Computed values

Task: estimate the r2SCAN result for GaIn<sub>2</sub> [Fm-3m].
Answer: volume 25.4 Å³ per atom

Q: What does PBE give for cubic CsCdBr<sub>3</sub>?
A: The volume is 35.6 Å³ per atom.
Measurements on it find a volume of 30.28 Å³/atom (diffraction).

Q: What does PET-OMAD-S (machine-learned potential) give for PbS [P6<sub>3</sub>/mmc]?
A: The volume is 26.1 Å³ per atom.
When PbS (Fm-3m) is measured, the volume is 26.06 Å³/atom (250 K, diffraction).

Q: What does RPBE give for fluorite-type CoSi<sub>2</sub> [Fm-3m] (-3% axial strain in the [001] direction)?
A: The volume is 12.9 Å³ per atom.
In the lab, unstrained CoSi2 (Fm-3m) shows a volume of 12.87 Å³/atom (diffraction).

Task: estimate the PET-OMat-S (machine-learned potential) result for SrGa<sub>2</sub> [P6/mmm].
Answer: volume 26.4 Å³ per atom

Task: estimate the PET-OMat-S+D3(BJ) (machine-learned potential) result for GaN.
Answer: volume 11.5 Å³ per atom
When it is measured, the volume is 11.52 Å³/atom (diffraction).

Q: What does EAM (force field) give for Na [Im-3m] (+0.5% biaxial strain in the (110) plane)?
A: The volume is 39.8 Å³ per atom.
As measured, unstrained Na (Im-3m) has a volume of 37.98 Å³/atom (78 K, diffraction).

Q: What does PET-OMAD-S (machine-learned potential) give for MgTiS<sub>3</sub> [R-3]?
A: The volume is 18.7 Å³ per atom.